crystal	space group	case	theory	remark	result	measured
HgSc2SeTe3	P1	-	GGA-PBEsol	-	calculated smallest direct gap 1.352 eV	-
TiSn2S3Se3	P3m1	constrained to the ZrSn2S3Se3 lattice	optB88-vdW	-	calculated smallest direct gap 0.448 eV	-
Na2MgZrSe4	P2/m	+1% (010) biaxial strain	HSE	-	calculated smallest direct gap 1.456 eV	-
Ca3Sn2PbTe6	C2/m	+1% (001) biaxial strain	GGA-PBEsol	-	calculated smallest direct gap 0.426 eV	-
BeCd5S4Se2	Cm	-	GGA-PBEsol	-	calculated smallest direct gap 1.058 eV	-
ZnCdHg2Te4	P-42m	-	HSE	-	calculated smallest direct gap 0.810 eV	-
BaS2	I4/mcm	+1% biaxial strain in the (001) plane	GGA-PBEsol	-	calculated smallest direct gap 1.696 eV	-
Rb2HgSe	Fm-3m	-	HSE	-	calculated smallest direct gap 2.664 eV	-
SiTe	Cmc21	-3% (010) biaxial strain	HLE17	-	calculated smallest direct gap 0.638 eV	-
RbYLuF7	Amm2	-	AK13	-	calculated smallest direct gap 8.096 eV	-
HfSi3O8	C2/m	-	B3LYP	-	calculated smallest direct gap 5.646 eV	-
Ga2Al3P3As2	Imm2	P = 2 GPa	r²SCAN	-	calculated smallest direct gap 1.862 eV	-
SrFe2S4	I4/m	constrained to the BaFe2S4 lattice	TASK	-	calculated smallest direct gap 2.089 eV	-
ThOsH6	R-3m	-	AK13	-	calculated smallest direct gap 2.712 eV	-
CuAu-ordered CuInS2	P-4m2	-	TPSSh	-	calculated smallest direct gap 0.787 eV	CuInS2 (I-42d): band gap 1.55 eV (bulk)
Hg2MgSTe2	Cm	-	HSE	-	calculated smallest direct gap 0.857 eV; hole mass (harmonic mean over directions) 0.196 m_e	-
Al3NP2	C222	-	r2SCAN+SOC	-	calculated smallest direct gap 0.705 eV	-
YMgNS	R-3m	-	r2SCAN+D3(BJ)	-	calculated smallest direct gap 2.671 eV	-
Cd2Zn3S2Se3	R3m	-	r2SCAN50	-	calculated smallest direct gap 4.317 eV	-
HgZn3S4	Cm	P = 1.5 GPa	HSE	-	calculated smallest direct gap 2.306 eV	-
β-Be3N2	-	-	SCAN	-	calculated smallest direct gap 5.448 eV	Be3N2 (Ia-3): band gap 3.8 eV (film, ellipsometry)
CuGa3P2Te2	P-4m2	-	SG4	-	calculated smallest direct gap 0.294 eV	-
CdBi2PbO6	R3	-	ωB97X	-	calculated smallest direct gap 7.767 eV	-
BiSeBr	P21/m	constrained to the BiTeBr lattice	HSE06+D3	-	calculated smallest direct gap 2.384 eV	BiSeBr (Pnma): smallest direct gap 1.54 eV (film, room-temperature photoluminescence peak)
AlAsO4	I-4	-	DD-r2SCANH	-	calculated smallest direct gap 9.404 eV	-
SrNiF6	R-3m	at 8 GPa	M11	-	calculated smallest direct gap 9.637 eV	-
Rb2ZrCl2Br4	C2/m	-	HSE	-	calculated smallest direct gap 4.060 eV	-
LiIn2PS2	I-4m2	-	r²SCAN	-	calculated smallest direct gap 1.679 eV	-
MgZn5Se4Te2	P3m1	-	PBEsol+D3	-	calculated smallest direct gap 0.797 eV	-
In2Ga2AlAs5	Imm2	-	HSE	-	calculated smallest direct gap 1.078 eV; hole mass (harmonic mean over directions) 0.142 m_e	-
FrAsN2	Fd-3m	-	LDA+SOC	doubtful: the gap is so narrow that the bands may be crossed or inverted	calculated smallest direct gap 0.094 eV	-
BaSrGa4O8	P-31m	on the lattice of BaSrAl4O8	LDA	-	calculated smallest direct gap 3.098 eV	-